Ba2ZnSb2 (Ibam): theory against experiment

Volume: expt.: 35.37 Å³/atom (200 K, diffraction) | calculated: r2SCAN+rVV10 35.5 Å³/atom; PBE 36.46 Å³/atom; PET-OMAD-S (machine-learned potential) 34.64 Å³/atom; PET-MAD-S 1.6+D3(BJ) (machine-learned potential) 35.03 Å³/atom; HSEsol 34.87 Å³/atom; r2SCAN 36.18 Å³/atom; PBEsol 34.62 Å³/atom; HSE06 36.12 Å³/atom; PET-MAD-S 1.6 (machine-learned potential) 35.79 Å³/atom; r2SCANh 36.12 Å³/atom